| Compound | Space group | System | Functional | Remark | Result | experiment |
|---|---|---|---|---|---|---|
| Bi2In2Sb2Se9 | C2/m | - | rev-vdW-DF2 | - | energy of formation -0.4 eV per atom | - |
| HBr phase III | Cmc21 | +1.2% biaxial strain in the (001) plane | HSE06@PBE | - | calculated band gap 5.9 eV | - |
| Fe3Co3Pt2 | P4mm | - | MACE-MPA-0 (machine-learned potential) | - | lowest optical phonon at the zone centre (negative if imaginary) 57.54 cm⁻¹ | - |
| skippenite (Bi2Se2Te) | R-3m | +1.5% biaxial strain in the (11-20) plane | rev-vdW-DF2 | - | calculated smallest direct gap 0.542 eV | unstrained Bi2Se2Te (alloy, R-3m): band gap 0.25 eV (ARPES at 10-80 K) |
| Sr4CuAuAs2 | I4mm | - | r2SCAN meta-GGA | - | density 5.708 g/cm³; mean distance to the nearest neighbour 3.114 Å; lattice constant a 7.648 Å; lattice constant c 15.14 Å | - |
| KBe2F5 | C2 | +1% uniaxial strain along [001], other dimensions held | HSE06 hybrid DFT | - | calculated smallest direct gap 9.456 eV; energy relative to the unstrained cell -0.100 meV/atom; uniaxial stress, positive in tension 0.346 GPa | - |
| Ca2FeIr4Ge3 | P-4m2 | - | PET-OMat-S (machine-learned potential) | - | elastic constant C44 45.92 GPa; Poisson's ratio (Hill average) 0.350; longitudinal speed of sound in a polycrystal 4.368 km/s; transverse speed of sound in a polycrystal 2.100 km/s; elastic Debye temperature 267.9 K | - |
| InGaAl5N7 | R3m | - | r2SCAN meta-GGA | - | calculated band gap 1.8 eV | - |
| C10H20MgO12 | P-1 | at 1 GPa | DFT-LDA | - | mean electron mass 1.96 electron masses | - |
| Hf2ZrVN4 | Pmmm | on the lattice of Hf2ZrTiN4 | r2SCAN meta-GGA | - | longitudinal speed of sound in a polycrystal 6.868 km/s; transverse speed of sound in a polycrystal 4.033 km/s; elastic Debye temperature 594.2 K | - |
| Ge-III | - | - | r²SCAN+rVV10 | - | volume 21 Å³ per atom | volume 20.45 Å³/atom (diffraction) |
| Hg3Pb2S2Te3 | Cm | - | r2SCAN meta-GGA | - | mean electron mass 0.40 electron masses | - |
| YPdAl5 | P4/mmm | - | DFT (PBEsol) | - | density of states within about 0.2 eV of the Fermi level 0.312 states/eV per atom; shear modulus (Hill average) 63.99 GPa; Young's modulus (Hill average) 157.1 GPa; elastic constant C11 204.5 GPa; elastic constant C12 22.91 GPa; elastic constant C13 53.53 GPa | - |
| Nb2Al | I4/mmm | - | rev-vdW-DF2 | - | density of states within about 0.2 eV of the Fermi level 1.057 states/eV per atom; mean Fermi velocity 2.865 10⁵ m/s | - |
| Ba3TiO5 | P-43m | - | evGW0@r²SCAN | - | calculated smallest direct gap 3.705 eV | - |
| Y3ScGa4 | Im-3m | - | PET-OMAD-S (machine-learned potential) | without LO-TO splitting | top optical phonon 227 cm⁻¹ | - |
| YAgSe2 | C2/m | -3% biaxial strain in the (100) plane | r2SCAN meta-GGA | - | hole mass (harmonic mean over directions) 0.378 m_e; energy relative to the unstrained cell 13.91 meV/atom; mean in-plane stress, positive in tension -2.899 GPa | - |
| Co5Al4 | I4/mmm | -3% biaxial strain in the (001) plane | DFT (PBEsol) | - | density of states within about 0.2 eV of the Fermi level 1.132 states/eV per atom; spin polarisation near the Fermi level -44.54 %; largest spin moment on one atom 0.753 μB; magnetocrystalline anisotropy (positive for an easy axis) -0.012 meV/atom; magnetocrystalline anisotropy per volume (positive for an easy axis) -0.173 MJ/m³; orbital moment of the most magnetic element 0.038 μB | - |
| Al2In4SbPAs4 | Cm | - | HSE06 hybrid DFT | - | calculated smallest direct gap 0.965 eV; hole mass (harmonic mean over directions) 0.164 m_e | - |
| Cr2TaWN4 | P3 | - | DFT (PBEsol) | - | volume 11 Å³ per atom | - |
| La2Ni2O5 | C2/c | - | TM | - | density of states within about 0.4 eV of the Fermi level 0.088 states/eV per atom; spin polarisation near the Fermi level -38.77 %; largest spin moment on one atom 1.512 μB | - |
| CoPt2Cu2 | P-3m1 | -1.2% uniaxial strain along [0001] | r2SCAN meta-GGA | - | density of states within about 0.2 eV of the Fermi level 0.673 states/eV per atom; spin polarisation near the Fermi level -49.20 %; largest spin moment on one atom 2.072 μB; energy relative to the unstrained cell 1.725 meV/atom; uniaxial stress, positive in tension -3.281 GPa | - |
| rhombohedral S | - | - | DSH | - | calculated smallest direct gap 4.346 eV | - |
| Na3Ba3Sb2Bi | P-62m | +1.2% shear strain between [11-20] and [0001] | HSE06 hybrid DFT | - | mean distance to the nearest neighbour 3.386 Å; shortest distance from Bi to its first shell of neighbours 3.265 Å; longest distance from Bi to its first shell of neighbours 3.603 Å | - |